When Ga4PAs3 (alloy, F-43m) is measured, the band gap is 1.72 eV (film, photoluminescence). Ga4PAs3 (Pc) was studied in LDA, where its theoretical smallest direct gap equals 0.646 eV. Within r2SCAN+rVV10, fcc tungsten is found to have a density of states within about 0.2 eV of the Fermi level of 1.225 states/eV per atom and a mean Fermi velocity of 4.842 10⁵ m/s. Within PBE, PbSnSTe (No. 25) (-0.5% biaxial strain in the (001) plane) is found to have a volume of 32 Å³/atom. Within AM05, Al4SbP3 (P-43m) is found to have a lowest optical phonon at the zone centre (negative if imaginary) of 97.59 cm⁻¹. Ga2ScAlO6 (P4/mmm) was studied in PBE, where its energy of formation equals -1.5 eV/atom. Experimentally, unstrained Ge2N2O (Cmc21) has a volume of 13.68 Å³/atom (diffraction). Ge2N2O (No. 36) (+3% biaxial strain in the (001) plane) was studied in PBE, where its volume equals 15 Å³/atom. intermetallic Ni7Sn4 (No. 187) was studied in r2SCAN (remark: doubtful: it includes the strain energy of another functional's geometry), where its energy of formation equals -0.1 eV/atom. Mo4SSe7 (Cm) was studied in PBE+D3(BJ), where its shortest distance from S to its first shell of neighbours equals 2.402 Å and its longest distance from S to its first shell of neighbours equals 2.409 Å.